crystal	space group	case	functional	volume [Å³/atom]	measured
eta-Sn₄Au	Ccce, No. 68	-	PET-OMat-S (machine-learned potential)	26.4	Sn4Au (Aea2): volume 24.84 Å³/atom (diffraction)
Ga₂AgZr	P4/mmm, No. 123	at p = 6 GPa	r2SCAN+SOC	16.7	-
WC-type ZrSe	P6̄m2, No. 187	-	GFN1-xTB (tight binding)	22.1	-
Sn₆NiCoRe₄	Immm, No. 71	-	vdW-DF-C09	19.4	-
TiO₂(B)	-	+1.5% [001] uniaxial strain	DFT-LDA	11.6	unstrained TiO2 (P42/mnm): volume 10.39 Å³/atom (300 K, diffraction)
AlSe	R3m, No. 160	-	HSE06+D3(BJ)	23.7	-
InLiSSe	I2₁2₁2₁, No. 24	+3% [100] uniaxial strain	DFT (r2SCAN)	24.7	-
NbSe₂H	R3m, No. 160	-	vdW-DF	18.9	-